First-principles data

LiPdGa2 in Fm-3m, +1.6% biaxial strain in the (001) plane / AM05 / volume 14.3 Å³ per atom [measured: unstrained LiPdGa2 (Fm-3m): volume = 13.87 Å³/atom (diffraction)]
NiCoFe₂ in P4mm / PBE / calculated band gap E_g 0.00 eV
BiZnBaF in P4/nmm / PBE / crystal density 6.936 g cm⁻³ / mean NN distance 2.777 Å / unit-cell edge length a 4.568 Å / c 9.882 Å / ⟨d_NN⟩ (Bi site, 4-fold coordination) 2.857 Å
ScLaBiFeO6 in R3, +1.5% uniaxial strain along [0001] / PBE+U (remark: not the ground state) / magnetic moment per atom 0.50 μB/atom
NbZrN₂ in P4/mmm, +2% uniaxial strain along [001], other dimensions held / LAK / density of states within about 0.2 eV of the Fermi energy 0.427 states/eV per atom
NbZrCSi in R3m / SCAN / density of states within about 0.2 eV of the Fermi energy 0.634 states/eV per atom / average Fermi velocity 3.865 10⁵ m/s
MgCdCo4O6 in P3m1 / PBE / crystal density 5.126 g cm⁻³ / mean NN distance 1.985 Å / unit-cell edge length a 3.293 Å / c 16.16 Å / ⟨d_NN⟩ (Co site, 4-fold coordination) 1.986 Å
willemite-II Si3N4 in I-43d / PET-OMat-S (machine-learned potential) / heat of formation -1.07 eV/atom [measured: Si3N4 (β, P63): formation enthalpy = -827.8 kJ/mol]